Calculated properties

At the DFT-PBEsol level, wurtzite GeC shows a formation energy of 0.4 eV/atom.
At the rSCAN level, WSeTe in Pm (remark: doubtful: it includes the strain energy of another functional's geometry) shows a formation energy of -0.3 eV/atom.
According to r2SCAN+rVV10, Sc4GaN5 in Immm has a formation energy of -1.8 eV/atom.
According to PBE+U, KMn2F5 in Imma has a formation energy of -2.9 eV/atom.
According to DFT-PBE, B6P in R-3m has a formation energy of -0.3 eV/atom. In the lab, it shows a formation enthalpy of -129.7 kJ/mol (298 K, from white phosphorus; uncertainty up to 25 kcal/mol; assumed Debye temperature used, vapour equilibrium).
According to LAK, trigonal vanadium molybdenum phosphide (VMoP<sub>2</sub>) in P3m1 (remark: doubtful: it includes the strain energy of another functional's geometry) has a formation energy of -0.7 eV/atom.
According to PBE+D3, rhombohedral indium gallium oxide (InGa<sub>3</sub>O<sub>6</sub>) in R-3 (ordered R-3 structure with 12% unlike-atom pairs) (remark: doubtful: it includes the strain energy of another functional's geometry) has a formation energy of -1.8 eV/atom.
At the DFT-PBEsol level, hexagonal tantalum niobium nitride (TaNbN<sub>2</sub>) in P-6 (remark: doubtful: it includes the strain energy of another functional's geometry) shows a formation energy of -1.4 eV/atom.
According to PBEsol+D3(BJ), GaAlN2 in Cm (Cm order with 56% unlike pairs) (remark: doubtful: it includes the strain energy of another functional's geometry) has a formation energy of -1.0 eV/atom.
At the PBE+D3(BJ) level, monoclinic In<sub>8</sub>Te<sub>3</sub>Se<sub>3</sub>S<sub>2</sub> in Pm shows a formation energy of -0.4 eV/atom.
At the DFT-PBE level, monoclinic barium zirconium ruthenium oxide (Ba<sub>2</sub>ZrRuO<sub>6</sub>) in C2/m shows a formation energy of -2.4 eV/atom.
At the optB88-vdW level, a freestanding sheet of aluminum gallium magnesium sulfide (AlGaMgS<sub>4</sub>) shows a formation energy of -1.0 eV/atom.
According to PET-OMat-S (machine-learned potential), orthorhombic hafnium zirconium nitride (HfZr<sub>3</sub>N<sub>4</sub>) in Cmmm has a formation energy of -1.8 eV/atom.
According to PBEsol+D3, willemite-II Si<sub>3</sub>N<sub>4</sub> (remark: doubtful: it includes the strain energy of another functional's geometry) has a formation energy of -1.4 eV/atom. As measured, Si3N4 (P63) has a formation enthalpy of -828 kJ/mol (powder, 298.15 K, fluorine combustion calorimetry).
According to DFT-r2SCAN, ZrVC2 in R-3m has a formation energy of -0.7 eV/atom.
At the PET-OMAD-S (machine-learned potential) level, tetragonal MoCSi in I4mm shows a formation energy of 0.3 eV/atom.